Computed values

Ni5SiO8 [C2/m] by r²SCAN+U → largest atomic magnetic moment 1.66 Bohr magnetons, μ0M 0.00 T, magnetic energy difference ΔE = E_other − EFM (lowest-energy other order) -30 meV per magnetic atom
Zr5SnTe2 [I4/mcm], (100) surface by r²SCAN+rVV10 → work function Φ 3.72 eV
LiGaTi2O6 [Cm] by r2SCAN → electronic dielectric permittivity εel (r2SCAN meta-GGA) 4.63
Pt2CuAl4 [R-3m] by PBEsol → bulk modulus 156 GPa
Zr3Al2 [P42/mnm] by r2SCAN → bulk modulus 111 GPa
Cu2AlTe2I [I-4m2] by r2SCAN → modulus of elasticity in shear 23 GPa, E 59 GPa
CoRu3Sb9Te3 [R3] by r2SCAN → cell volume per atom 25.0 Å3/atom
BaReOs3Si4 [Cm] by BEEF-vdW → cell volume per atom 17.8 Å3/atom
CsBaYWO6 [F-43m] by r2SCAN → ΔHf -2.92 eV/atom
ZnMnSe2 [I-42d], temperature: 300 by Boltzmann equation in the hybrid HSE06 → mean ratio of phonon linewidth to phonon frequency at 300 K from the Boltzmann equation with HSE06 force constants 1.10 %, coherence (tunnelling) conductivity normalised to total κL at 300 K (HSE06 + BTE) 2.07 %
GaGeAsS [P-6m2] by HSE06 → calculated energy gap 1.22 eV
Sc3O4 [Cmmm] by PBEsol → ρ 3.97 g cm⁻³, formation energy with respect to competing phases 110 meV/atom, total DOS at the Fermi energy 0.22 per eV per atom
CsSnAs [P6_3mc], temperature: 600, bands: hse06, carriers: holes, doping: 19 by perturbation theory (r²SCAN) → high-frequency dielectric constant used as input to AMSET 9.2
cubic LaAlO3 by HSE06 → cell volume per atom 10.8 Å3/atom [lab value: volume = 11.08 Å³/atom (diffraction)]
Sc2Ti2PN3 [P63/mmc] by PBEsol → net magnetization 0.00 μ_B/atom
W7O18(PO4)2 [P321] by r²SCAN+U → high-frequency dielectric constant ε∞ 4.17, wavenumber of the softest optical phonon 39 cm^-1, maximum zone-center phonon frequency with LO-TO splitting 1359 cm^-1, maximum principal refractive index n_max 2.08, max. principal BEC of W 11.73 e